First-principles data

With PBE+D3(BJ), we obtain for SiS2-type beryllium chloride an average volume per atom of 22.1 A^3/atom. When BeCl2 (Ibam) is measured, the volume is 22.58 Å³/atom (diffraction). With MACE-MPA-0 (machine-learned potential), we obtain for Y2TaNbO8 (yttrium tantalum niobium oxide) in P-1 (superlattice, 2/2 stacking) a heat of formation of -3.35 eV per atom. With PBEsol, we obtain for ordered NbMo1.5W1.5 in R-3m (superlattice, 1/1 stacking) a density of states within about 0.4 eV of the Fermi energy of 0.475 states/eV per atom. Calculations on ZrSnS2Se2 in P3m1 with rev-vdW-DF2 yield a CBM effective mass of 0.49 m0. Calculations on Y4AlInN6 (yttrium aluminum indium nitride) in Pmmm (superlattice, 1/1 stacking) with PBE yield an average volume per atom of 13.6 A^3/atom. With revPBE+D3(BJ), we obtain for a two-dimensional crystal of Bi2S3 (bismuth sulfide) (bilayer, 0° twist, S over deeper-lying S) an E_vac − E_CBM of 5.17 eV. Calculations on WSeS (tungsten sulfoselenide) in P-3m1 (superlattice, 2/2 stacking) with PBE+D3(BJ) yield an average volume per atom of 18.6 A^3/atom. With r²SCAN+rVV10, we obtain for a two-dimensional crystal of TaS2 (tantalum disulfide) (remark: doubtful: it includes the strain energy of another functional's geometry) a heat of formation of -1.16 eV per atom. With LDA, we obtain for ordered Cd0.5Zn0.5O in P4/mmm a heat of formation of -1.33 eV per atom. Calculations on a sheet of SnZnSe2 with PET-OMAD-S+D3(BJ) (machine-learned potential) yield a heat of formation of -0.24 eV per atom. Calculations on MnP-type palladium monogermanide with PBEsol yield a lattice constant a of 5.716 Å, a lattice parameter b of 3.570 Å, a c-axis lattice parameter of 6.203 Å, a volumetric mass density of 9.396 g/cm3, a mean NN distance of 2.483 Å and an average distance from Ge to its 8 nearest neighbors of 2.657 Å. Experiment gives PdGe (Pnma) a = 5.8, b = 3.5 Å (powder, X-ray diffraction, on the paper's own axes). With r²SCAN, we obtain for the Mn-Fe-Co-Ni compound MnFeCo4Ni2 in P3m1 (superlattice, 2/2 stacking) (remark: doubtful: it includes the strain energy of another functional's geometry) a heat of formation of 0.09 eV per atom. Calculations on Zr2AlAsTe2 in P-4m2 with PBE yield a lattice constant a of 3.790 Å, a c-axis lattice parameter of 9.576 Å, a volumetric mass density of 6.513 g/cm3, a mean NN distance of 2.845 Å and an average distance from Zr to its 8 nearest neighbors of 2.928 Å. With PET-OMat-S (machine-learned potential), we obtain for the Fe-Co-Ag-Au compound Fe4Co2AgAu in Pmmm (superlattice, 1/1 stacking) a heat of formation of 0.15 eV per atom. Calculations on Cd2ZnSeSTe in Pmm2 (superlattice, 1/1 stacking) with HSE06@PBE yield a computed Eg of 1.18 eV. Calculations on a two-dimensional crystal of CdCl2 (cadmium chloride) (bilayer, 0° twist, Cl over deeper-lying Cl) with PBEsol+D3 yield a computed Eg of 3.65 eV. With PBE+D3(BJ), we obtain for a two-dimensional crystal of InGaSSe (parallel-stacked bilayer with Se in the hollow position) an interlayer binding energy of the bilayer of 0.294 J m⁻². With rev-vdW-DF2, we obtain for Sn2Ge2SeSTe2 in Pm (superlattice, 1/1 stacking) an average volume per atom of 27.6 A^3/atom. Calculations on Pb4MnFeSe4Te2 in P3m1 (superlattice, 1/1 stacking) with WC yield a computed Eg of 0.00 eV. With r²SCAN, we obtain for CsRbCu2S4 (cesium rubidium copper sulfide) in Amm2 (superlattice, 1/1 stacking) an average distance from Rb to its 8 nearest neighbors of 3.580 Å. Calculations on a sheet of InGaS2 with SCAN yield a computed Eg of 2.34 eV. With optB88-vdW, we obtain for LaPd2GaSb (lanthanum palladium gallium antimonide) in Pma2 (superlattice, 2/2 stacking) a heat of formation of -0.80 eV per atom. Calculations on TaMoW6 in R-3m (1 + 1 superlattice) with EAM (force field) yield a Voigt–Reuss–Hill shear modulus of 140.5 GPa, a Hill-averaged Young's modulus of 362.4 GPa, an elastic constant C11 of 476.3 GPa, an elastic constant C12 of 194.8 GPa, an elastic constant C13 of 190.3 GPa and an elastic constant C33 of 479.4 GPa. Calculations on the Li-Ag compound LiAg3 in I4/mmm with TPSS yield a density of states within about 0.4 eV of the Fermi energy of 0.283 states/eV per atom. Calculations on Mn6Zn2CN in P4/mmm with MACE-MPA-0 (machine-learned potential) yield an average volume per atom of 11.4 A^3/atom. With PBE, we obtain for ZrNbHfCN2 in Pmmn (2 + 2 superlattice) a density of states within about 0.4 eV of the Fermi energy of 0.305 states/eV per atom. Calculations on Ba2CuO2Br in R-3m with PBE+D3(BJ) (remark: doubtful) yield a hole effective mass (harmonic mean over directions) of 4.375 m0. With PBE0@PBE, we obtain for a two-dimensional crystal of ordered In0.5Ga0.5Se (180°-twisted bilayer, Se-on-In stacking) (remark: doubtful) an E_vac − E_CBM of 4.13 eV. With PBE, we obtain for the Mn-Ni-Cu-Bi compound Mn2NiCuBi2 in P-4m2 a computed Eg of 0.00 eV. Calculations on the Au-Ag-Sn compound AuAgSn2 in Pmma with PBEsol yield an average volume per atom of 22.5 A^3/atom. Calculations on Hf2ZrCN2 in P3m1 with PET-OMat-S (machine-learned potential) yield an average volume per atom of 12.2 A^3/atom. Calculations on a two-dimensional crystal of HfSe2 (hafnium diselenide) with revTPSS yield an E_vac − E_CBM of 5.02 eV.